formula; symmetry; system; functional; average volume per atom [Å3/atom]; experimental value
NbWS₃Se; P3m1, trigonal; -; GFN1-xTB (tight binding); 17.0; -
ordered W₀.₂₅Mo₀.₇₅S₂; Pmm2, orthorhombic; (010)-plane biaxial strain: +1.5%; PET-MAD-S 1.6+D3(BJ) (machine-learned potential); 18.3; -
Al; R3̄m, rhombohedral; -; PET-MAD-S 1.6 (machine-learned potential); 23.6; Al (Fm-3m): volume = 16.60 Å³/atom (diffraction)
anatase TiO₂; I4₁/amd, tetragonal; uniaxial [001] strain of +2%; LDA; 11.2; unstrained TiO2 (I41/amd): volume = 11.36 Å³/atom (diffraction)
Ba₂ScNbO₆; Pmm2, orthorhombic; -; PBE; 14.5; -
TaW₆; Fmmm, orthorhombic; (010)-plane biaxial strain: +1%; EAM (force field); 16.3; -
HgPbSe₂; P3m1, trigonal; -; PET-OMat-S (machine-learned potential); 35.5; -
CaAgAs; P6₃/mmc, hexagonal; -; PBEsol; 21.7; CaAgAs (P-62m): volume = 21.32 Å³/atom (diffraction)
Li₃PS₄; I4̄2m, tetragonal; at a pressure of 2.5 GPa; r2SCAN; 18.4; -
ordered PbSe₀.₅Te₀.₅; R3̄m, rhombohedral; (0001)-plane biaxial strain: +1%; GFN1-xTB (tight binding); 28.1; -
Sr2TiNbO6; P4/mmm; +1% biaxial strain in the (001) plane; PET-MAD-S 1.6 (machine-learned potential); 12.8; -
K₃ClI₂; P3̄m1, trigonal; (112̄0)-plane biaxial strain: -1.2%; r2SCAN; 39.1; -